DFT results

1. monoclinic La₂Cl₅At (Pm), neutral chlorine on the astatine site, 32-atom cell, from the pure elements: r2SCAN formation energy E_f -1.29 eV
2. Mg3MoN3 (Cmcm), (001) surface, 8.9 Å film: r2SCAN WF 3.18 eV
3. Zn2GeSiAs4 (I-4): HSE06 ΔEf -0.27 eV atom⁻¹
4. hexagonal CoIr (P6̄m2), (112̄0) slab, 6.6 Å film: LDA calculated band gap Eg 0.00 eV
5. MoAl5 (P6322), In substituting for Al (site 2 of 3), 1 in 30: PBEsol energy of substitution 1.04 eV
6. FeCo3 (Pm-3m): r2SCAN total magnetic moment per atom 2.03 μ_B/atom
7. AuAg6In2 (C2/m), neutral Ag-on-In antisite, 36-atom cell: PBEsol average DOS within approximately ±0.4 eV of the Fermi level 0.280 states/eV per atom
8. tetragonal GaZn₂PN₄ (I4̄): PET-MAD-S 1.6 (machine-learned potential) ΔEf -0.63 eV atom⁻¹
9. rhombohedral platinum sesquisulfide (Pt₂S₃) (R3̄m), neutral missing sulfur atom (site 2 of 3), 30-atom cell: r²SCAN+D3(BJ) average DOS within approximately ±0.4 eV of the Fermi level 0.294 states/eV per atom
10. orthorhombic Y₂FrF₇ (Cmmm), neutral francium self-interstitial, 30-atom cell, from the pure elements: HSE06 (remark: doubtful: it includes the strain energy of another functional's geometry) formation energy E_f 4.12 eV
11. tetragonal zirconium dioxide (ZrO₂) (P4₂/nmc), substitutional silver impurity at the zirconium site, 12.5% Ag: HSE06 calculated largest eigenvalue gap in the neighborhood of the Fermi level 3.427 eV, calculated electronic gap between occupied and empty levels 1.439 eV, total magnetization of the cell 1 μB, maximum atom-resolved spin moment 0.253 μB; vs observed: undoped ZrO2 (tetragonal, P42/nmc): band gap 5.8 eV
12. Pd12In3Sn (P4/mmm): r2SCAN a-axis lattice constant 4.004 Å, lattice parameter c 15.96 Å
13. PtCu4 (I4/mmm), (110) surface, 3.9 Å film: HSE06 (remark: doubtful: it includes the strain energy of another functional's geometry) E_surf 1.58 J/m^2
14. B2 W₀.₅Mo₀.₅, neutral missing tungsten atom, 32-atom cell, Mo-rich: PBEsol+SOC formation energy E_f 3.24 eV
15. monoclinic BiLaO₄ (C2/c), (001) slab, 4.1 Å film: HSE06 calculated Eg (direct) 2.575 eV
16. La2PdNiSb2 (P-6m2), (11-20) surface, 4.5 Å film: vdW-DF2 valence band maximum below the vacuum level 4.23 eV
17. Ru2Si (Pnma), Pb substituting for Ru (site 2 of 2), 1 in 16: AM05 average DOS within approximately ±0.4 eV of the Fermi level 0.756 states/eV per atom
18. Rb2KRhCl6 (P-3m1), Te substituting for Cl, 1 in 18: HSE06 calculated largest eigenvalue gap in the neighborhood of the Fermi level 1.398 eV, calculated electronic gap between occupied and empty levels 1.398 eV, total magnetization of the cell 1 μB, maximum atom-resolved spin moment 0.456 μB
19. orthorhombic PbClBr (Pnma): r2SCAN a-axis lattice constant 7.836 Å, b-axis length 4.617 Å, lattice parameter c 9.310 Å, crystallographic density Dx 6.361 g/cm³, mean NN distance 2.939 Å, separation of the closest pair of atoms 2.904 Å
20. tetragonal Al₄NiPt₃ (P4/mmm), neutral missing platinum atom (8-fold site), 32-atom cell: r²SCAN-L average DOS within approximately ±0.4 eV of the Fermi level 0.378 states/eV per atom
21. ZrW2O8 (C2/c): PET-MAD-S 1.6 (machine-learned potential) θD from the mean sound velocity 409.7 K; vs observed: ZrW2O8 (P213): Debye temperature 333 K (0 K, from elastic constants, resonant ultrasound)
22. tetragonal CaSrSb (I4/mmm), (100) slab, 12.1 Å film: HSE12s WF 2.85 eV
23. orthorhombic PtY₂Si (Amm2), (010) slab, 4.0 Å film: r²SCAN+SOC valence band maximum below the vacuum level 2.19 eV
24. tetragonal magnesium orthosilicate (Mg₂SiO₄) (I4₁/amd), substitutional niobium impurity at the magnesium site, 1 in 8: PBEsol energy of substitution 4.44 eV